Simulation summary

compound  space group  experimental value  theory  remark  result
tetragonal manganese germanium diarsenide (MnGeAs$_{2}$)  I$\bar{4}$2d, No. 122  -  LAK  in its own antiferromagnetic order  net moment 0.0 μB per atom
cubic strontium fluoride  -  shear modulus 34.6 GPa (300 K, Hill average of single-crystal elastic constants), Young's modulus 89 GPa, Poisson's ratio 0.289 (fluorite, 300 K, Hill average of single-crystal constants, ultrasonic pulse), C11 121.6 GPa (300 K, ultrasonic pulse-echo), C12 45 GPa  RPBE  -  isotropic shear modulus 28.1 GPa; isotropic Young's modulus 72.0 GPa; isotropic Poisson's ratio 0.281; elastic constant C11 104 GPa; elastic constant C12 29.9 GPa; elastic constant C13 29.9 GPa
C14 TiCr$_{2}$  -  a = 4.932, c = 7.961 Å (γ2, hexagonal high-temperature form, X-ray diffraction)  PBE  -  lattice constant a 4.882 Å; lattice constant c 7.827 Å
BaGa2Si2O8  C2/c  -  revPBE  -  lattice constant a 13.761 Å; lattice constant b 13.504 Å; lattice constant c 8.905 Å; cell angle β 100.69 degrees